First-principles data

Q: What does PBEsol give for a (001) slab of Cu₂Zn [Cmcm] (3.7 Å thick film) (remark: doubtful)?
A: The electronic DOS in a window of about ±0.2 eV centered on the Fermi energy is 0.388 states/eV per atom.

Q: What does rSCAN give for the Ge_Ga defect in GaAl₂ [P3̄m1] (site fraction 1/9) (remark: doubtful: it includes the strain energy of another functional's geometry)?
A: The substitution energy E_sub is 0.3 eV.

Q: What does PBEsol give for a (100) slab of Li₂Mg [Cmcm] (12.2 Å thick film)?
A: The electronic DOS in a window of about ±0.4 eV centered on the Fermi energy is 0.548 states/eV per atom.

Task: estimate the LDA result for a (001) slab of fcc lanthanum (15.4 Å thick film) (remark: doubtful: it includes the strain energy of another functional's geometry).
Answer: surface energy per unit area 0.8 J/m2

Q: What does r2SCAN give for the Sb_Sn defect (next to 1 Ge and 3 Si) in Sn₂GeSi [R3m] (x_Sb = 25%)?
A: The a-axis lattice constant is 4.382 Å, the c is 41.04 Å, the average of the 4 shortest interatomic distances from the doping site is 2.626 Å and the ΔV/V (per-atom volumes) is 1.821 %.

Q: What does PBEsol give for CuInSSe [Pmm2]?
A: The a-axis lattice constant is 3.992 Å, the cell length b is 4.006 Å and the c is 5.605 Å.

Task: estimate the r2SCAN result for a (100) slab of Pd₃Ag [I4/mmm] (5.8 Å thick film).
Answer: electronic DOS in a window of about ±0.2 eV centered on the Fermi energy 1.073 states/eV per atom

Task: estimate the PBEsol result for a (010) slab of aluminum niobate [Pbcn] (11.3 Å thick film).
Answer: surface energy per unit area 1.1 J/m2

Q: What does PBEsol give for a (110) film of cadmium oxide (approx. thickness 9 Å, Mg instead of the outermost Cd)?
A: The ionization potential (IP) is 5.4 eV.

Task: estimate the PBEsol result for Ru₃Rh₂Al₅ [C2/m].
Answer: formation energy -0.8 eV per atom

Task: estimate the MACE-MPA-0+D3(BJ) (machine-learned potential) result for ScAl3O6 [R3].
Answer: bulk elastic modulus 212 GPa

Q: What does PBEsol give for the Mg_Li defect (12-fold site) in Li₄CaN₂ [I4₁/amd] (x_Mg = 6.25%)?
A: The a-axis lattice constant is 3.777 Å, the c is 25.38 Å, the average of the 2 shortest interatomic distances from the doping site is 1.945 Å and the ΔV/V (per-atom volumes) is 2.346 %.

Q: What does PBE+D3(BJ) give for MoSeS [Pm]?
A: The a-axis lattice constant is 5.564 Å, the cell length b is 3.218 Å, the c is 6.473 Å, the volumetric mass density is 6.214 g cm⁻³, the mean nearest-neighbour (NN) spacing is 2.440 Å and the interaxial angle β in the conventional cell is 107.4 °.

Task: estimate the PBE+D3 result for a (112̄0) slab of Ga₂CO [P3m1] (5.0 Å thick film) (remark: doubtful).
Answer: E_vac − E_F 4.9 eV

Task: estimate the BLYP result for the neutral Va_Ga defect in strontium digallide [P6/mmm] (supercell of 24 atoms, under gallium-rich conditions) (remark: doubtful: it includes the strain energy of another functional's geometry).
Answer: energy of formation 1.2 eV

Q: What does PBEsol+D3(BJ) give for thortveitite-type In2Ge2O7 [C2/m]?
A: The V/N is 13 Å^3/atom.
When it is measured, the volume is 12.73 Å³/atom (300 K, diffraction).

Task: estimate the PBEsol result for a (112̄0) slab of titanium nitride [P6̄m2] (10.1 Å thick film).
Answer: electronic DOS in a window of about ±0.2 eV centered on the Fermi energy 0.657 states/eV per atom

Q: What does AM05 give for a (111) slab of L12 CoPd₃ (8.9 Å thick film)?
A: The calculated energy gap is 0.0 eV.

Q: What does LDA give for the Zn_Li defect in KLiSe [P4/nmm] (site fraction 1/16) (remark: doubtful)?
A: The M_tot per cell is 0.000 μ_B and the max. atomic spin moment m_s is 0.000 μ_B.

Task: estimate the PBE result for diaspore-type ScHO₂.
Answer: a-axis lattice constant 10.37 Å, cell length b 3.239 Å, c 4.816 Å, volumetric mass density 3.200 g cm⁻³, mean nearest-neighbour (NN) spacing 1.461 Å and minimum nearest-neighbour distance 0.998 Å
In the lab, ScHO2 (orthorhombic, Cmcm) shows a density of 3020 kg/m³.

Task: estimate the PET-MAD-S 1.6 (machine-learned potential) result for the neutral Va_Ta defect in ZrTa₂C₃ [P3̄m1] (24-atom supercell, elemental reference states).
Answer: energy of formation 5.8 eV

Task: estimate the r2SCAN+rVV10 result for GeSb₂Se₂Te₂ [R3m] (remark: doubtful: it includes the strain energy of another functional's geometry).
Answer: formation energy -0.1 eV per atom

Q: What does PBEsol give for CrVO3 [R3c] (remark: not the ground state)?
A: The V/N is 10 Å^3/atom.

Task: estimate the LDA result for a neutral O vacancy (next to 1 Ge) in Ba3GeO5 [I4/mcm] (36-atom cell, from the pure elements).
Answer: energy of formation 4.2 eV

Task: estimate the PET-OMAD-S (machine-learned potential) result for the Al_Si defect (site 5 of 5) in Ge₃Si₅ [Pm] (site fraction 1/20).
Answer: substitution energy E_sub 0.4 eV

Q: What does PBE give for a neutral Ge vacancy (site 1 of 3) in Ge3Si3N8 [Pm] (28-atom cell, from the pure elements)?
A: The energy of formation is 8.5 eV.

Q: What does r2SCAN give for the (11-20) surface of Al2PAs [R3m] (5.9 Å film)?
A: The ionization potential (IP) is 5.7 eV.

Task: estimate the PBE result for the Cl_O defect in eitelite Na₂MgC₂O₆ (site fraction 1/24) (remark: doubtful: the cell isn't fully relaxed).
Answer: M_tot per cell 1 μ_B and max. atomic spin moment m_s 0.168 μ_B

Task: estimate the PBEsol result for a (001) film of ZrPt (about 8 Å thick, with Al for the outermost Pt).
Answer: E_vac − E_F 4.2 eV

Task: estimate the LDA result for a (001) slab of AgCu [P4/nmm] (21.5 Å thick film).
Answer: calculated energy gap 0.0 eV

Task: estimate the PET-OMAD-S (machine-learned potential) result for Ta₅WC₆ [Cmmm].
Answer: formation energy -0.5 eV per atom

Q: What does PBEsol give for the (10-10) surface of VMoN2 [P-3m1] (7.2 Å film)?
A: The surface energy per unit area is 2.4 J/m2.